DFT results

Formula	Symmetry	Functional	V/N [Å³ per atom]	measured
GdHO	F-43m	r²SCAN	13	-
Gd7TmMo12O48 (gadolinium thulium molybdenum oxide)	Cm, no. 8	r²SCAN	17	-
Ta-Mo compound Ta5Mo4	I4/mmm, no. 139	r²SCAN	17	-
PdHf6Mo11O48 (palladium hafnium molybdenum oxide)	Cm, no. 8	r²SCAN+rVV10	15	-
Zr-Al compound Zr5Al6	Cmmm, no. 65	r²SCAN	19	-
Bi(N3)3	P-1	r²SCAN+rVV10	13	-
infinite-layer CaCuO2	-	r²SCANh	12	-
La3Mg2Pd3In	Ama2	r²SCAN	24	-
Ba7MgW8O32 (barium magnesium tungsten oxide)	P1, no. 1	B3LYP	17	-
AgCd2GaS4 (silver cadmium gallium sulfide)	I-42m, no. 121	r²SCAN	23	AgCd2GaS4 (Pmn21): volume 23.30 Å³/atom (293 K, diffraction)
Sm3ScO6 (samarium scandium oxide)	R-3, no. 148	r²SCAN	15	-
Mg-Cu-In compound Mg6Cu2In	Immm, no. 71	r²SCAN	20	-
Mn-Ga-Al compound MnGaAl2	I4/mmm, no. 139	r²SCAN	15	-
ZnAl2S4	Fd-3m	r²SCAN+rVV10	18	volume 17.88 Å³/atom (diffraction)
KBiO2 (potassium bismuth oxide)	C2/c, no. 15	r²SCAN	19	volume 18.92 Å³/atom (diffraction)
Ca3GeN3	R-3, no. 148	r²SCAN+rVV10	16	-